First-principles data

HSE predicts that ottemannite ditin trisulfide has a volume of 25.3 Å³/atom. When it is measured, the volume is 23.34 Å³/atom (diffraction).
MS2 predicts that ZnAs (zinc monoarsenide) [Pbca, No. 61] has a volume of 18.9 Å³/atom. Experiment gives ZnAs (Pbca) a volume of 19.46 Å³/atom (100 K, diffraction).
HSE06+D3 predicts that AuCl₃ (auric chloride) [P2₁/c, No. 14] has a volume of 26.1 Å³/atom. Measurements on it find a volume of 26.81 Å³/atom (diffraction).
r²SCAN+D4 gives Co2TiSi [Fm-3m] a volume of 11.6 Å³/atom.
BLYP predicts that Cs2SnI6 [Fm-3m] has a volume of 55.1 Å³/atom. In the lab, it shows a volume of 43.67 Å³/atom (293 K, diffraction).
r²SCANh gives TlAsS₂ [P2₁/c, No. 14] a volume of 27.2 Å³/atom. When it is measured, the volume is 25.86 Å³/atom (diffraction).
r²SCAN predicts that L12 scandium trialuminide has a volume of 17.0 Å³/atom.
PBE0 predicts that CsCl-type ScCu has a volume of 17.4 Å³/atom. In the lab, it shows a volume of 17.26 Å³/atom (diffraction).